According to evGW0@r2SCAN, InScAl6N8 (P3m1) has a theoretical lowest direct bandgap of 2.805 eV.
At the rVV10 level, AlSBr (Pmn2<sub>1</sub>, #31) shows a theoretical lowest direct bandgap of 2.686 eV.
At the PBEsol level, HgLi<sub>2</sub>SiS<sub>3</sub>Te (Cm, #8) shows a theoretical lowest direct bandgap of 1.292 eV.
At the rVV10 level, Se<sub>2</sub>S (C2, #5) (under biaxial strain of +1% in the (010) plane) (remark: doubtful: it relaxed to a cell whose proportions differ from the given one's by over 8%) shows a theoretical lowest direct bandgap of 0.953 eV.
According to sX-LDA, Be<sub>7</sub>CdS<sub>5</sub>Se<sub>3</sub> (P3m1, #156) has a theoretical lowest direct bandgap of 2.514 eV.
At the DD-r2SCANH level, Na<sub>2</sub>CsBN<sub>2</sub> (I4/mmm, #139) shows a theoretical lowest direct bandgap of 4.833 eV.
At the HSE06 level, Zn<sub>4</sub>CdSeTe<sub>4</sub> (R3m, #160) shows a theoretical lowest direct bandgap of 1.264 eV.
At the HSE06 level, β-Si<sub>3</sub>N<sub>4</sub> shows a theoretical lowest direct bandgap of 6.023 eV. In the lab, Si3N4 (cubic spinel, Fd-3m) shows a band gap of 4.8 eV (powder, soft X-ray absorption and emission spectroscopy).
At the evGW0@r2SCAN level, AsSe<sub>2</sub>S<sub>3</sub>F (P1, #1) shows a theoretical lowest direct bandgap of 2.321 eV.
According to DD-r2SCANH+SOC, BaS<sub>2</sub>O<sub>6</sub> (R3, #146) (in the CaS<sub>2</sub>O<sub>6</sub> lattice) has a theoretical lowest direct bandgap of 9.962 eV.
According to HSE06, Al1 Au1 Te4 Zn2 (I-42m, #121) (in the AgZn₂AlTe₄ lattice) has a theoretical lowest direct bandgap of 1.550 eV.
According to PBEsol, Mg2Zn3Se3TeS (Cm) has a theoretical lowest direct bandgap of 1.146 eV.